Mg<sub>2</sub>SbN<sub>3</sub> [Cmcm] was studied in r²SCAN+rVV10, where its E<sub>f</sub> equals -0.54 eV per atom.
Li<sub>2</sub>AuSb (lithium gold antimonide) [F-43m] was studied in r²SCAN+rVV10, where its E<sub>f</sub> equals -0.56 eV per atom.
Rb<sub>2</sub>(NO<sub>2</sub>)Br [C2] was studied in r2SCAN, where its E<sub>f</sub> equals -1.30 eV per atom.
Within r²SCAN+rVV10, TlAlS<sub>2</sub> (thallium aluminum sulfide) [Pnma] is found to have an E<sub>f</sub> of -1.00 eV per atom.
Within r²SCAN+rVV10, ZnGe<sub>2</sub>S<sub>3</sub> [P3m1] is found to have an E<sub>f</sub> of -0.41 eV per atom.
Within r²SCAN+rVV10, Ca<sub>3</sub>In<sub>4</sub>N<sub>3</sub> (calcium indium nitride) [I4/mmm] is found to have an E<sub>f</sub> of -0.61 eV per atom.
Within r²SCAN+rVV10, alpha-La<sub>3</sub>Al<sub>11</sub> is found to have an E<sub>f</sub> of -0.41 eV per atom. Measurements on it find a formation enthalpy of -574 kJ/mol (powder, direct calorimetry).
Within r²SCAN+rVV10, Hf<sub>2</sub>Se (hafnium selenide) [P6<sub>3</sub>/mmc] is found to have an E<sub>f</sub> of -0.96 eV per atom.